{"compound": "Zn3InGa3", "space_group": "P63/mmc", "method": "r2SCAN meta-GGA", "theoretical electronic band gap [eV]": 0.00}
{"compound": "F5OPRb2", "space_group": "I4mm, #107", "method": "HSE06 hybrid DFT", "theoretical electronic band gap [eV]": 6.70}
{"compound": "C8H12Cl3N5Os", "space_group": "C2/c", "method": "HSE06 hybrid DFT", "theoretical electronic band gap [eV]": 3.29}
{"compound": "Tl2Mn2Cl7", "space_group": "C2/m", "method": "HSE06 hybrid DFT", "theoretical electronic band gap [eV]": 0.71}
{"compound": "Cu5O12P2", "space_group": "Pc, #7", "method": "r2SCAN meta-GGA", "theoretical electronic band gap [eV]": 0.56}
{"compound": "CoLi7N4", "space_group": "P4_2/nmc, #137", "method": "r2SCAN meta-GGA", "theoretical electronic band gap [eV]": 0.41}
{"compound": "La4Sb5Y", "space_group": "I4/m, #87", "method": "HSE06 hybrid DFT", "theoretical electronic band gap [eV]": 0.00}
{"compound": "C8H14N4OS", "space_group": "P-1, #2", "method": "HSE06 hybrid DFT", "theoretical electronic band gap [eV]": 4.02}
{"compound": "CuMnO3", "space_group": "P-1, #2", "method": "HSE06 hybrid DFT", "theoretical electronic band gap [eV]": 2.32}
{"compound": "Ni2O8SrV2", "space_group": "I4_1cd, #110", "method": "HSE06 hybrid DFT", "theoretical electronic band gap [eV]": 4.31}
{"compound": "AlCr5", "space_group": "Cmmm, #65", "method": "r2SCAN meta-GGA", "theoretical electronic band gap [eV]": 0.23}
{"compound": "CuO8Pb2Pu", "space_group": "C2/m, #12", "method": "HSE06 hybrid DFT", "theoretical electronic band gap [eV]": 2.09}
{"compound": "CrNiTe4", "space_group": "P2/m, #10", "method": "HSE06 hybrid DFT", "theoretical electronic band gap [eV]": 0.00}
{"compound": "Ag2Cl9Cs3Ni", "space_group": "P-3m1, #164", "method": "r2SCAN+U+rVV10", "theoretical electronic band gap [eV]": 0.00}
{"compound": "Ba4O12Ti3Zr", "space_group": "I4mm, #107", "method": "HSE06 hybrid DFT", "theoretical electronic band gap [eV]": 3.54}
{"compound": "T-La2CuO4", "space_group": "I4/mmm", "method": "HSE06 hybrid DFT", "theoretical electronic band gap [eV]": 2.77}
{"compound": "Fr3PtO4", "space_group": "I4/mmm", "method": "HSE06 hybrid DFT", "theoretical electronic band gap [eV]": 2.00}
{"compound": "As2K2MoO9", "space_group": "P2_1/c, #14", "method": "HSE06 hybrid DFT", "theoretical electronic band gap [eV]": 4.31}
{"compound": "Cu9Na6O32P8", "space_group": "P-1, #2", "method": "r2SCAN+U", "theoretical electronic band gap [eV]": 1.92}
{"compound": "C2H10N12O", "space_group": "P-1, #2", "method": "HSE06 hybrid DFT", "theoretical electronic band gap [eV]": 4.64}
{"compound": "fcc Kr", "space_group": "Fm-3m, #225", "method": "r2SCAN+rVV10", "theoretical electronic band gap [eV]": 7.95, "experiment": "band gap = 11.6 eV (exciton series limit in absorption and reflection)"}
{"compound": "CaF12K4Zn3", "space_group": "Im-3m, #229", "method": "HSE06 hybrid DFT", "theoretical electronic band gap [eV]": 6.85}
{"compound": "O5SZn2", "space_group": "C2/m, #12", "method": "HSE06 hybrid DFT", "theoretical electronic band gap [eV]": 5.38}
{"compound": "InMn2Ni", "space_group": "F-43m, #216", "method": "r2SCAN meta-GGA", "theoretical electronic band gap [eV]": 0.00}